{"formula": "Si4SnGe3", "sg": "Pm-3m", "xc": "GGA-PBE", "crystal density [g/cm^3]": 4.841, "average nearest-neighbor distance ⟨dNN⟩ [Å]": 2.680, "unit-cell parameter a [Å]": 5.360, "average distance from Sn to its 6 nearest neighbors [Å]": 2.680, "average distance from Ge to its 6 nearest neighbors [Å]": 2.680}
{"formula": "ordered Mo0.5W0.5VO4", "sg": "P1, triclinic", "xc": "r²SCAN", "crystal density [g/cm^3]": 6.787, "average nearest-neighbor distance ⟨dNN⟩ [Å]": 1.911, "unit-cell parameter a [Å]": 4.734, "b [Å]": 5.465, "cell parameter along the c axis [Å]": 5.501, "average distance from W to its 6 nearest neighbors [Å]": 1.970}
{"formula": "Mn3CuAu2Sn2", "sg": "Amm2, orthorhombic", "xc": "GGA-PBE", "crystal density [g/cm^3]": 10.54, "average nearest-neighbor distance ⟨dNN⟩ [Å]": 2.781, "unit-cell parameter a [Å]": 4.482, "b [Å]": 5.824, "average distance from Cu to its 12 nearest neighbors [Å]": 2.884, "average distance from Au to its 12 nearest neighbors [Å]": 2.893}
{"formula": "Ga2Te2Se", "sg": "Cc, monoclinic", "xc": "GGA-PBEsol", "crystal density [g/cm^3]": 5.435, "average nearest-neighbor distance ⟨dNN⟩ [Å]": 2.483, "unit-cell parameter a [Å]": 12.20, "b [Å]": 7.011, "cell parameter along the c axis [Å]": 7.887, "β (conventional cell) [deg]": 120.9}
{"formula": "In4ScAlAs5N", "sg": "P3m1, trigonal", "xc": "GGA-PBEsol", "crystal density [g/cm^3]": 5.115, "average nearest-neighbor distance ⟨dNN⟩ [Å]": 2.442, "unit-cell parameter a [Å]": 4.118, "cell parameter along the c axis [Å]": 20.33, "mean nearest-neighbor distance dNN(N) [Å]": 1.862, "mean nearest-neighbor distance dNN(As) [Å]": 2.567}
{"formula": "HfSiO4", "sg": "C2", "experimental value": "HfSiO4 (hafnon (zircon type), I41/amd): density = 6.97 g/cm³", "xc": "GGA-PBE", "crystal density [g/cm^3]": 3.683, "average nearest-neighbor distance ⟨dNN⟩ [Å]": 1.757, "unit-cell parameter a [Å]": 9.245, "b [Å]": 5.368, "cell parameter along the c axis [Å]": 9.838, "β (conventional cell) [deg]": 91.88}
{"formula": "AuHgTeI", "sg": "Pmma, orthorhombic", "xc": "GGA-PBEsol", "crystal density [g/cm^3]": 8.385, "average nearest-neighbor distance ⟨dNN⟩ [Å]": 2.775, "unit-cell parameter a [Å]": 9.688, "b [Å]": 4.774, "cell parameter along the c axis [Å]": 11.17, "average distance from Au to its 5 nearest neighbors [Å]": 2.944}
{"formula": "CaTiN2", "sg": "I-42d", "xc": "GGA-PBEsol", "crystal density [g/cm^3]": 3.427, "average nearest-neighbor distance ⟨dNN⟩ [Å]": 2.035, "unit-cell parameter a [Å]": 5.364, "cell parameter along the c axis [Å]": 7.810, "average distance from Ti to its 4 nearest neighbors [Å]": 1.917}
{"formula": "SnGeSbGaTe5", "sg": "P3m1, trigonal", "xc": "rVV10", "crystal density [g/cm^3]": 6.051, "average nearest-neighbor distance ⟨dNN⟩ [Å]": 3.018, "unit-cell parameter a [Å]": 4.337, "cell parameter along the c axis [Å]": 17.19, "average distance from Ge to its 6 nearest neighbors [Å]": 3.039, "average distance from Sn to its 6 nearest neighbors [Å]": 3.170}
{"formula": "Sn3PbS4", "sg": "Pm-3m, cubic", "xc": "r²SCAN", "crystal density [g/cm^3]": 5.726, "average nearest-neighbor distance ⟨dNN⟩ [Å]": 2.927, "unit-cell parameter a [Å]": 5.853, "average distance from Pb to its 6 nearest neighbors [Å]": 2.927, "average distance from Sn to its 6 nearest neighbors [Å]": 2.927}
{"formula": "NbW", "sg": "Pm-3m, cubic", "xc": "GGA-PBE", "crystal density [g/cm^3]": 13.54, "average nearest-neighbor distance ⟨dNN⟩ [Å]": 2.804, "average distance from Nb to its 8 nearest neighbors [Å]": 2.804, "average distance from W to its 8 nearest neighbors [Å]": 2.804}
{"formula": "brownmillerite Sr2In2O5", "sg": "Ima2", "experimental value": "a = 15.84, b = 6.049, c = 5.81 Å (diffraction, on the paper's own axes)", "xc": "GGA-PBE", "crystal density [g/cm^3]": 5.541, "average nearest-neighbor distance ⟨dNN⟩ [Å]": 2.189, "unit-cell parameter a [Å]": 15.97, "b [Å]": 6.146, "cell parameter along the c axis [Å]": 5.921, "average distance from Sr to its 7 nearest neighbors [Å]": 2.673}
{"formula": "Y4Al2SnPbSi4", "sg": "P-1, triclinic", "xc": "GGA-PBEsol", "crystal density [g/cm^3]": 5.603, "average nearest-neighbor distance ⟨dNN⟩ [Å]": 2.768, "unit-cell parameter a [Å]": 5.473, "b [Å]": 7.271, "cell parameter along the c axis [Å]": 7.283, "average distance from Sn to its 12 nearest neighbors [Å]": 3.098}
{"formula": "Na4Fe2ZnCdAs4", "sg": "I-42m", "xc": "GGA-PBEsol", "remark": "not the ground state", "crystal density [g/cm^3]": 4.784, "average nearest-neighbor distance ⟨dNN⟩ [Å]": 2.678, "unit-cell parameter a [Å]": 5.743, "cell parameter along the c axis [Å]": 14.34, "average distance from Zn to its 8 nearest neighbors [Å]": 2.673, "average distance from Cd to its 8 nearest neighbors [Å]": 2.757}
{"formula": "Co4Pt3Cu5", "sg": "Pmm2", "xc": "GGA-PBE", "crystal density [g/cm^3]": 12.29, "average nearest-neighbor distance ⟨dNN⟩ [Å]": 2.539, "unit-cell parameter a [Å]": 2.646, "b [Å]": 4.298, "cell parameter along the c axis [Å]": 13.53, "average distance from Pt to its 12 nearest neighbors [Å]": 2.674}
{"formula": "ordered La5Sn3I0.5Cl0.5", "sg": "P-31m, trigonal", "xc": "r²SCAN", "crystal density [g/cm^3]": 6.497, "average nearest-neighbor distance ⟨dNN⟩ [Å]": 3.275, "unit-cell parameter a [Å]": 9.723, "cell parameter along the c axis [Å]": 7.067, "average distance from I to its 8 nearest neighbors [Å]": 3.291, "average distance from Cl to its 8 nearest neighbors [Å]": 3.215}
{"formula": "ordered Ba0.5Sr0.5Hf0.25Zr0.75O3", "sg": "P4mm, tetragonal", "xc": "GGA-PBEsol", "crystal density [g/cm^3]": 6.343, "average nearest-neighbor distance ⟨dNN⟩ [Å]": 2.235, "unit-cell parameter a [Å]": 5.873, "cell parameter along the c axis [Å]": 8.305, "average distance from Hf to its 6 nearest neighbors [Å]": 2.065, "average distance from Zr to its 6 nearest neighbors [Å]": 2.080}
{"formula": "ordered K2Hf0.5Zr0.5F6", "sg": "C2, monoclinic", "xc": "GGA-PBEsol", "crystal density [g/cm^3]": 4.238, "average nearest-neighbor distance ⟨dNN⟩ [Å]": 2.208, "unit-cell parameter a [Å]": 6.526, "b [Å]": 11.39, "cell parameter along the c axis [Å]": 6.894, "β (conventional cell) [deg]": 90.42}
{"formula": "ordered Ge0.5Si0.5O2", "sg": "C222_1, orthorhombic", "xc": "GGA-PBEsol", "crystal density [g/cm^3]": 3.126, "average nearest-neighbor distance ⟨dNN⟩ [Å]": 1.648, "unit-cell parameter a [Å]": 7.065, "b [Å]": 7.070, "cell parameter along the c axis [Å]": 7.007, "average distance from Ge to its 4 nearest neighbors [Å]": 1.744}
{"formula": "In3PAs2", "sg": "Imm2, orthorhombic", "xc": "GGA-PBE", "crystal density [g/cm^3]": 5.099, "average nearest-neighbor distance ⟨dNN⟩ [Å]": 2.617, "unit-cell parameter a [Å]": 4.321, "b [Å]": 12.96, "cell parameter along the c axis [Å]": 6.106, "average distance from In to its 4 nearest neighbors [Å]": 2.646}
{"formula": "ordered In0.125Ga0.125Al0.75", "sg": "Immm, orthorhombic", "xc": "GGA-PBEsol", "crystal density [g/cm^3]": 4.099, "average nearest-neighbor distance ⟨dNN⟩ [Å]": 2.897, "unit-cell parameter a [Å]": 5.793, "b [Å]": 5.801, "cell parameter along the c axis [Å]": 8.351, "average distance from Ga to its 12 nearest neighbors [Å]": 2.917}
{"formula": "BaNbO3", "sg": "Pm-3m, cubic", "experimental value": "a = 4.039 Å (diffraction)", "xc": "DFT-LDA", "crystal density [g/cm^3]": 6.991, "average nearest-neighbor distance ⟨dNN⟩ [Å]": 2.189, "unit-cell parameter a [Å]": 4.043, "average distance from Ba to its 12 nearest neighbors [Å]": 2.859}
{"formula": "ordered Sn0.25Ge0.25Si0.5O2", "sg": "P1, triclinic", "xc": "GGA-PBE", "crystal density [g/cm^3]": 2.982, "average nearest-neighbor distance ⟨dNN⟩ [Å]": 1.711, "unit-cell parameter a [Å]": 5.200, "b [Å]": 5.242, "cell parameter along the c axis [Å]": 8.800, "average distance from Sn to its 4 nearest neighbors [Å]": 1.958}
{"formula": "ordered Zr2In0.5Ga0.5", "sg": "P-6m2, hexagonal", "xc": "GGA-PBE", "crystal density [g/cm^3]": 7.158, "average nearest-neighbor distance ⟨dNN⟩ [Å]": 2.885, "unit-cell parameter a [Å]": 4.973, "cell parameter along the c axis [Å]": 5.951, "average distance from Zr to its 11 nearest neighbors [Å]": 3.136}
{"formula": "In2Ga2Al2SbAs5", "sg": "C2", "xc": "GGA-PBEsol", "crystal density [g/cm^3]": 4.987, "average nearest-neighbor distance ⟨dNN⟩ [Å]": 2.513, "unit-cell parameter a [Å]": 5.884, "b [Å]": 17.69, "cell parameter along the c axis [Å]": 5.883, "β (conventional cell) [deg]": 90.06}
{"formula": "SrCaGe", "sg": "Pnma, orthorhombic", "experimental value": "a = 8.124, b = 4.949, c = 9.184 Å (single crystal, single-crystal X-ray diffraction, on the paper's own axes)", "xc": "GGA-PBEsol", "crystal density [g/cm^3]": 3.719, "average nearest-neighbor distance ⟨dNN⟩ [Å]": 3.100, "unit-cell parameter a [Å]": 8.030, "b [Å]": 4.919, "cell parameter along the c axis [Å]": 9.059, "average distance from Ge to its 9 nearest neighbors [Å]": 3.273}
{"formula": "Cd3Br5Cl", "sg": "Cm, monoclinic", "xc": "PBE+D3(BJ)", "crystal density [g/cm^3]": 4.996, "average nearest-neighbor distance ⟨dNN⟩ [Å]": 2.739, "unit-cell parameter a [Å]": 6.882, "b [Å]": 11.92, "cell parameter along the c axis [Å]": 6.665, "β (conventional cell) [deg]": 110.1}
{"formula": "Mg3ZnO4", "sg": "Pm-3m", "xc": "GGA-PBEsol", "crystal density [g/cm^3]": 4.444, "average nearest-neighbor distance ⟨dNN⟩ [Å]": 2.114, "unit-cell parameter a [Å]": 4.228, "average distance from Mg to its 6 nearest neighbors [Å]": 2.114, "average distance from Zn to its 6 nearest neighbors [Å]": 2.114}
{"formula": "ordered Hf0.25Zr0.25Ti0.5O2", "sg": "C222, orthorhombic", "xc": "GGA-PBE", "crystal density [g/cm^3]": 5.238, "average nearest-neighbor distance ⟨dNN⟩ [Å]": 1.998, "unit-cell parameter a [Å]": 5.537, "b [Å]": 10.21, "cell parameter along the c axis [Å]": 5.537, "average distance from Hf to its 6 nearest neighbors [Å]": 2.073}
{"formula": "Sc2AlBiO6", "sg": "R3", "xc": "GGA-PBEsol", "crystal density [g/cm^3]": 6.093, "average nearest-neighbor distance ⟨dNN⟩ [Å]": 2.004, "unit-cell parameter a [Å]": 5.345, "cell parameter along the c axis [Å]": 13.94, "average distance from Sc to its 6 nearest neighbors [Å]": 2.124, "average distance from Al to its 6 nearest neighbors [Å]": 1.939}
{"formula": "CuAu-ordered Ga2SbAs", "sg": "P-4m2", "xc": "GGA-PBEsol", "crystal density [g/cm^3]": 5.459, "average nearest-neighbor distance ⟨dNN⟩ [Å]": 2.523, "average distance from As to its 4 nearest neighbors [Å]": 2.493, "average distance from Sb to its 4 nearest neighbors [Å]": 2.612}
{"formula": "ordered ScTa0.5Nb0.5O4", "sg": "P2, monoclinic", "xc": "GGA-PBEsol", "crystal density [g/cm^3]": 5.883, "average nearest-neighbor distance ⟨dNN⟩ [Å]": 1.948, "unit-cell parameter a [Å]": 4.808, "b [Å]": 5.673, "cell parameter along the c axis [Å]": 5.090, "β (conventional cell) [deg]": 91.30}